NiAs-type AlP (P63/mmc), at 2 GPa; PET-OMat-S (machine-learned potential); lowest zone-center optical phonon frequency (negative if imaginary) 176.8 cm⁻¹
CoAuO₂ (P6₃/mmc); r2SCAN meta-GGA; mean atomic volume 11 Å³/atom
Sb₄S₅ (P2₁), at 2 GPa; r²SCAN+D3(BJ); mean atomic volume 26 Å³/atom
Zn₂MgSe₃ (Imm2); r2SCAN meta-GGA; me* 0.16 m0
Al₂Ga₄As₃P₃ (P3m1); DFT-LDA; calculated bandgap energy 1.0 eV
Al₂ZnO₄ spinel, (110) biaxial strain, ε = -2%; MS-PBEl; mean atomic volume 9 Å³/atom; vs experiment: unstrained Al2ZnO4 (Fd-3m): volume = 9.44 Å³/atom (diffraction)
VZrBr₆ (P3̄1m), at 4.5 GPa; LDA+U; net magnetization 0.0 μ_B/atom
ZnBa₄ (I4/mmm); r2SCAN meta-GGA; mean atomic volume 53 Å³/atom
Zn₂Cd₃STe₄ (Cm), (010) biaxial strain, ε = -3.6%; DFT (PBEsol) (remark: without LO-TO splitting); highest phonon wavenumber at q = 0 (without LO–TO splitting) 307 cm⁻¹
Cs3Rb3ZnHg2Te3 (Imm2); DFT-LDA (remark: doubtful: it includes the strain energy of another functional's geometry); excess enthalpy over a mechanical mixture of F4̄3m CsRbHgTe and F4̄3m CsRbZnTe 0.079 meV per atom
MgCa₂Te₂S (Immm); BEEF-vdW; mean atomic volume 29 Å³/atom
Zr₃Ag (I4/mmm), at the lattice parameters of MgZr₃; HSE06 hybrid DFT (remark: without LO-TO splitting); highest phonon wavenumber at q = 0 (without LO–TO splitting) 174 cm⁻¹
FeGa2 (Fddd); DFT-LDA; formation energy -0.2 eV atom⁻¹
Zr₂N₂O (C2/m); HSE06 hybrid DFT; calculated bandgap energy 3.3 eV
PdAgAu₆ (Cmmm); PET-MAD-S 1.6 (machine-learned potential); compression modulus 120 GPa
Ir₆Co₂Fe (P3̄1m); PBEsol+DMFT (remark: not the ground state); max. long-lived d moment (PM state) 2.013 μB; highest instantaneous on-site magnetic moment of the d electrons 2.502 μB